PBEsol gives a nanosheet of ordered Sn$_{0.5}$Si$_{0.5}$S$_{0.5}$Te$_{1.25}$Se$_{0.25}$ an average nearest-neighbor distance ⟨d$_{NN}$⟩ of 2.534 Å, a geometric thickness (center to center of the outermost atoms) of 3.429 Å, an a of 7.608 Å, a b of 12.95 Å, a Se–neighbour distance averaged over the 3 closest atoms of 2.632 Å and a Te–neighbour distance averaged over the 3 closest atoms of 2.790 Å.

PBEsol predicts that a nanosheet of VSe$_{2}$ has a DOS within ~0.4 eV of E$_{F}$ of 0.610 states/eV per atom, a degree of spin polarisation around E$_{F}$ of 2.81 % and a maximum local spin moment of 0.617 Bohr magnetons.

PBEsol+D3 gives ordered Sb$_{2}$Se$_{1.5}$Te$_{0.5}$S in Cm, monoclinic a volume of 26 A^3/atom.

r²SCAN gives hcp Ag(10$\bar{1}$0) (film thickness 7.5 Å) (remark: doubtful) a DOS within ~0.2 eV of E$_{F}$ of 0.263 states/eV per atom.

PBE gives CoFe(11$\bar{2}$0) in P$\bar{6}$m2, hexagonal (film thickness 8.6 Å) (remark: doubtful) an E$_{surf}$ of 3.3 J/m2.

PET-OMat-S (machine-learned potential) predicts that a neutral missing Ru atom in pyrite-type RuS$_{2}$ (Ru-rich case, periodic cell with 24 atoms) has a formation energy E$_{f}$ of 2.4 eV.

PBE+D3(BJ) gives a nanosheet of ordered Mg$_{0.5}$Cd$_{0.5}$ClBr in Cm, monoclinic (3L) an average nearest-neighbor distance ⟨d$_{NN}$⟩ of 2.598 Å, a geometric thickness (center to center of the outermost atoms) of 15.44 Å and an average interlayer spacing of 6.135 Å.

PBE+D3(BJ) gives a sheet of MnBiSbTe4 in R3m (2 layers) a VBM depth below vacuum of 4.4 eV.

PBE predicts that gamma-TeO$_{2}$(010) in P2$_{1}$2$_{1}$2$_{1}$, orthorhombic (film thickness 7.7 Å) has an average nearest-neighbor distance ⟨d$_{NN}$⟩ of 1.890 Å, a vertical distance between the film's topmost and bottommost nuclei of 6.843 Å and a separation of the closest pair of atoms of 1.815 Å.

PET-OMat-S+D3(BJ) (machine-learned potential) predicts that cubic RbMnF$_{3}$ (remark: not the ground state) has a polycrystalline longitudinal sound velocity of 4.943 km/s, a transverse wave speed c$_{T}$ in a polycrystalline solid of 2.695 km/s and a Θ$_{D}$ (elastic) of 357.3 K. Measurements on it find a longitudinal speed of sound of 5.115 km/s (cubic perovskite, 300 K, isotropic Hill average of measured single-crystal elastic constants, ultrasonic pulse), a transverse speed of sound of 2.81 km/s (perovskite structure, polycrystal) and a Debye temperature of 376.7 K (perovskite, 300 K, from elastic constants, Hill average of measured single-crystal constants, ultrasonic pulse).

PW91 predicts that a neutral B vacancy in zinc-blende BP in F-43m (54-atom cell) (remark: doubtful) has a M$_{tot}$ per cell of 0.141 Bohr magnetons and a maximum local spin moment of 0.023 Bohr magnetons.

PBE gives TiNbGe$_{2}$Si$_{2}$(100) in C2, monoclinic (film thickness 4.3 Å) a DOS within ~0.2 eV of E$_{F}$ of 0.524 states/eV per atom.

PBE gives ZrWTe$_{8}$(110) in P422, tetragonal (film thickness 13.7 Å) a WF of 4.0 eV.

MACE-MPA-0 (machine-learned potential) gives BaSrTi2O6 in Fm-3m (remark: doubtful: the cell and its end members may not have kept one structure) a SrTiO$_{3}$–BaTiO$_{3}$ mixing energy (I4/mcm endmembers as reference) of 6.665 meV per atom.

r²SCAN gives an Al-on-Ge substitution (site 6 of 9) in ordered Ge$_{0.75}$Si$_{0.25}$ in P3m1, trigonal (1-in-27 replacement) an a of 3.951 Å, a c-axis lattice parameter of 19.63 Å, a ⟨d⟩ from the doped site to its 4 NNs of 2.450 Å and a per-atom volume change ΔV/V$_{0}$ of 0.409 %.

PBEsol gives Co$_{2}$B(101) in I4/mcm, tetragonal (film thickness 7.9 Å) a total magnetic moment per atom of 0.7 μ_B/atom.

MACE-MPA-0 (machine-learned potential) predicts that the (100) surface of FeNi4 in C2/m (7.2 Å film) has an E$_{surf}$ of 2.6 J/m2.

PET-MAD-S 1.6+D3(BJ) (machine-learned potential) predicts that Bi2Sb2STe2Se3 in Cm has a bulk modulus B$_{0}$ of 32 GPa.

PBEsol gives 2H-SiC in P63mc (under -0.75% of biaxial strain in the (0001) plane) an a of 3.052 Å and a c-axis lattice parameter of 5.068 Å. Measurements on unstrained SiC (α, wurtzite, P63mc) find a = 3.081, c = 5.039 Å.

r²SCAN+rVV10 gives CoNiSi$_{4}$(11$\bar{2}$0) in R$\bar{3}$m, rhombohedral (film thickness 7.5 Å) (remark: doubtful) a DOS within ~0.2 eV of E$_{F}$ of 0.367 states/eV per atom.

HSE06@PBE gives Y$_{2}$Cl$_{3}$ in C2/m, monoclinic a calculated minimum direct band gap of 1.379 eV. In experiments on Y2Cl3 (C2/m), the optical gap is 1.14 eV (at room temperature, from optical reflectance, on a pressed powder).

PBEsol gives a neutral P vacancy (next to 3 Be and 1 Ge) in BeGeAsP in Pm (32-atom cell) a DOS within ~0.4 eV of E$_{F}$ of 0.117 states/eV per atom.

r²SCAN gives a neutral missing Sr atom in SrAl$_{4}$ in I4/mmm, tetragonal (Sr-rich case, periodic cell with 25 atoms) a formation energy E$_{f}$ of 2.8 eV.

PBE predicts that the (110) surface of MgO in Fm-3m (11.9 Å film) has a VBM depth below vacuum of 4.3 eV. Experimentally, MgO (Fm-3m) has an ionisation energy of 9.1 eV (UPS).

PBEsol gives ordered Hf$_{0.5}$Ti$_{0.5}$Ge(010) in Amm2, orthorhombic (film thickness 5.7 Å) a WF of 4.1 eV.

PBE gives TiW$_{3}$Cu$_{4}$ in I4mm, tetragonal a volume of 14 A^3/atom.

revPBE+D3(BJ) gives Rb4SrMgZn2F12 in I4/mmm (remark: doubtful) a hole eff. mass (directional harmonic avg.) of 1.401 m_e.

r²SCAN gives a neutral H interstitial in body-centered cubic Li (54-atom simulation cell) a DOS within ~0.4 eV of E$_{F}$ of 0.427 states/eV per atom.

vdW-DF-cx predicts that Hf$_{3}$SnSi$_{2}$Ge$_{2}$O$_{16}$ in Pmm2, orthorhombic (remark: doubtful: it includes the strain energy of another functional's geometry) has a ΔH$_{f}$ of -2.7 eV atom⁻¹.

WC predicts that NbV in Pm$\bar{3}$m, cubic has a volume of 15 A^3/atom.

PBEsol gives FeCoPd in I4mm (remark: without LO-TO splitting) a highest optical phonon frequency at Γ of 241 1/cm.

PBE gives Fe substituting for Mn (Fe_Mn) (site 1 of 2) in YMn2O4 in C2/c (x_Fe = 25%) (remark: not the ground state) an a of 8.903 Å, a b of 8.651 Å, a c-axis lattice parameter of 6.319 Å, a ⟨d⟩ from the doped site to its 4 NNs of 2.012 Å and a per-atom volume change ΔV/V$_{0}$ of -1.305 %.